Computed values

| crystal | space group | system | lab value | theory | average volume per atom [A^3/atom] |
|---|---|---|---|---|---|
| Ca3AlAsO3 | P63/mmc, No. 194 | - | - | BLYP | 20.8 |
| ordered Ta0.5Nb0.5Mo2 | P-3m1, No. 164 | - | - | PET-OMat-S (machine-learned potential) | 16.5 |
| 4H-silver | P63/mmc, No. 194 | -2% biaxial strain in the (0001) plane | unstrained Ag (P63/mmc): volume = 18.04 Å³/atom (diffraction) | PBEsol | 16.3 |
| SnSi3 | P3m1 | -1% uniaxial strain along [0001] | - | GFN1-xTB (tight binding) | 24.0 |
| ScMoB2 | Amm2 | - | - | PBEsol | 11.2 |
| WRuAl2 | Amm2, No. 38 | - | - | rev-vdW-DF2 | 14.6 |
| BaIr2Sb2 | I4/mmm, No. 139 | - | - | rev-vdW-DF2 | 24.7 |
| Cu4Al3GaGe4 | I4mm, No. 107 | - | - | PET-OMat-S (machine-learned potential) | 16.0 |
| SrO (strontium oxide) | P42/mnm, No. 136 | - | SrO (Fm-3m): volume = 14.99 Å³/atom (diffraction) | WC | 22.2 |
| antifluorite lithium oxide | - | +1% uniaxial strain along [001] | unstrained Li2O (Fm-3m): volume = 8.22 Å³/atom (diffraction) | r²SCAN | 8.0 |
| tetragonal zirconia | - | +1% biaxial strain in the (100) plane | unstrained ZrO2 (P42/nmc): volume = 11.16 Å³/atom (diffraction) | PET-MAD-S 1.6 (machine-learned potential) | 11.4 |
| Rb2NaAgTiSe4 | C222 | - | - | SevenNet-l3i5 (machine-learned potential) | 33.1 |
| RbCa3ZnPAs2 | Pmm2 | - | - | PBEsol | 29.8 |
| LaMnRuP2 | I-4m2, No. 119 | - | - | MACE-MPA-0 (machine-learned potential) | 16.8 |
| CaCuAl | I4/mmm, No. 139 | - | - | mBEEF | 21.9 |
| HRhSe2 | Pmn21 | - | - | rVV10 | 18.9 |